First-principles data

crystal & space group & case & theory & remark & result & measured \\
\hline
LuNaPoTe & R-3m, no. 166 & 2/2 superlattice & r2SCAN meta-GGA & - & average volume per atom 31.8 Å^3/atom & - \\
ordered Ga0.5Al0.5P & P2/m, no. 10 & - & DFT-LDA & - & average volume per atom 20.1 Å^3/atom & - \\
AgCuY2C & P4/mmm, no. 123 & - & HISS & - & bulk elastic modulus 93 GPa & - \\
Zn4SeSPo2 & I-4, no. 82 & under uniaxial strain of +3% in the [110] direction & DFT (PBEsol) & - & calculated electronic band gap 0.32 eV & - \\
Al8LaZn3 & P3m1, no. 156 & - & r2SCAN meta-GGA & - & crystallographic density Dx 4.062 g/cm3; mean nearest-neighbour (NN) spacing 2.717 Å; a-axis lattice constant 5.467 Å; lattice parameter c 8.701 Å; avg. NN distance at the Zn site (16 neighbors) 3.205 Å & - \\
Zn3RhSc2 & R-3m, no. 166 & - & HSE06 hybrid DFT & - & calculated electronic band gap 0.00 eV & - \\
Ag2ScLaF8 & I4/mmm, no. 139 & - & DFT-LDA & doubtful: it includes the strain energy of another functional's geometry & ΔE_mix vs. P4/mmm LaAgF4 and P4/mmm ScAgF4 11.64 meV/atom & - \\
Sn5Si2C & Cmm2, no. 35 & - & HSE06 hybrid DFT & - & wavenumber of the lowest-lying optical phonon at the Brillouin zone centre (negative if imaginary) -73.50 cm⁻¹ & - \\
Pt3TeS2Se3 & Cm, no. 8 & - & r2SCAN meta-GGA & - & N(E) within ~0.4 eV of EF 0.171 states/eV per atom & - \\
W3Ta8Mo & Immm & at 8 GPa & DFT (PBEsol) & without LO-TO splitting & top zone-centre optical mode 228 cm⁻¹ & - \\
Cs4HCl2Br & P2/m, no. 10 & - & vdW-DF-cx & - & average volume per atom 40.2 Å^3/atom & - \\
IrBaO2 & Cmcm, no. 63 & - & r2SCAN meta-GGA & - & formation energy per atom -1.76 eV per atom & - \\
TiZnCuAgSe4 & I-4, no. 82 & - & r2SCAN meta-GGA & - & average volume per atom 23.4 Å^3/atom & - \\
MgCdO2 & R-3m & - & DFT (PBEsol) & without LO-TO splitting & top zone-centre optical mode 493 cm⁻¹ & - \\
ordered CdSe0.75Te0.25 & Cmmm, no. 65 & - & SevenNet-l3i5 (machine-learned potential) & - & average volume per atom 25.0 Å^3/atom & - \\
Pb2MgS3 & P-3m1 & - & TASK & - & hole eff. mass (directional harmonic avg.) 0.268 m_0 & - \\
LaS2 & C2/m, no. 12 & - & HSE06 hybrid DFT & - & calculated minimum direct band gap 3.454 eV & - \\
Zr3S2Se4 & R3, no. 146 & under uniaxial strain of -1% in the [0001] direction & GFN1-xTB (tight binding) & doubtful: it relaxed to a cell whose proportions differ from the given one's by over 8% & calculated minimum direct band gap 0.127 eV & - \\
PtCo4 & Immm, no. 71 & - & WC & - & N(E) within ~0.2 eV of EF 1.117 states/eV per atom; near-EF spin polarization -68.33 %; maximum spin magnetic moment on a single atom 1.762 μB & - \\
Ca6Se3S2 & C2/m, no. 12 & - & MACE-MPA-0+D3(BJ) (machine-learned potential) & - & polycrystalline shear wave velocity 3.139 km s⁻¹; Debye temperature from elastic constants 349.2 K & - \\
Pb3Sr2BaSe4S2 & C2, no. 5 & - & PET-MAD-S 1.6 (machine-learned potential) & - & modulus of rigidity (Hill average) 27.69 GPa; polycrystalline Young's modulus (Hill) 69.21 GPa; highest phonon frequency at q = 0 for the cell used in the calculation 208.0 cm⁻¹; ΔE_mix vs. C2/m BaSr2Pb3S6 and C2/m BaSr2Pb3Se6 6.031 meV/atom; Poisson's ratio (Voigt–Reuss–Hill average) 0.250; polycrystalline longitudinal sound velocity 3.712 km s⁻¹ & - \\
AgCsO2 & C2/c, no. 15 & - & r2SCAN+D4 & - & average volume per atom 24.2 Å^3/atom & - \\
chalcopyrite InCuTe2 & - & shear strain of +5.4% between the [110] and [001] directions & HSE06 hybrid DFT & - & calculated minimum direct band gap 0.889 eV; strain energy 8.178 meV/atom; shear component of the stress tensor 1.587 GPa & unstrained InCuTe2 (I-42d): band gap 1.0 eV \\
Ga5AlP4Sb2 & Pmm2 & +0.75% biaxial strain in the (001) plane & HSE06 hybrid DFT & - & a-axis lattice constant 4.048 Å; b 12.16 Å; lattice parameter c 5.652 Å; crystallographic density Dx 4.434 g/cm3; mean nearest-neighbour (NN) spacing 2.430 Å; shortest center-to-vertex distance in the Ga coordination polyhedron 2.370 Å & - \\
CrTi4 & I4/m, no. 87 & - & OFR2 & - & average volume per atom 15.7 Å^3/atom & - \\
MgCN2 & R-3m & - & r2SCAN+rVV10 & - & formation energy per atom -0.81 eV per atom & formation enthalpy -61 kcal/mol (298 K) \\
PtLaMgGe2 & I-4m2, no. 119 & - & PET-OMat-S (machine-learned potential) & - & second-order elastic constant C44 53.93 GPa; Poisson's ratio (Voigt–Reuss–Hill average) 0.272; polycrystalline longitudinal sound velocity 4.336 km s⁻¹; polycrystalline shear wave velocity 2.428 km s⁻¹; Debye temperature from elastic constants 294.5 K & - \\
Ca2SeH2 & P-3m1, no. 164 & - & PBEsol on HSE06 bands with spin–orbit coupling & - & directionally averaged electron mobility at room temperature 63.67 cm² V⁻¹ s⁻¹; electron mobility in the ab plane at room temperature 58.13 cm² V⁻¹ s⁻¹; electron mobility (∥ c, 300 K) 74.76 cm² V⁻¹ s⁻¹; directionally averaged hole mobility at room temperature 99.53 cm² V⁻¹ s⁻¹; μh (⊥ c, 300 K) 96.91 cm² V⁻¹ s⁻¹; μh (∥ c, 300 K) 104.8 cm² V⁻¹ s⁻¹ & - \\
InSn3O & Pm-3m, no. 221 & - & MGGAC & - & calculated electronic band gap 0.00 eV & - \\
Cd4SSeTe2 & P3m1, no. 156 & - & Stillinger-Weber (force field) & - & average volume per atom 29.9 Å^3/atom & - \\
Sn4YSr & I-4m2, no. 119 & - & SevenNet-0 (machine-learned potential) & doubtful: it relaxed to a cell whose proportions differ from the given one's by over 8%; without LO-TO splitting & top zone-centre optical mode 151 cm⁻¹ & - \\
InCu2Zr & Pmmm, no. 47 & - & DFT (PBEsol) & - & formation energy per atom -0.08 eV per atom & - \\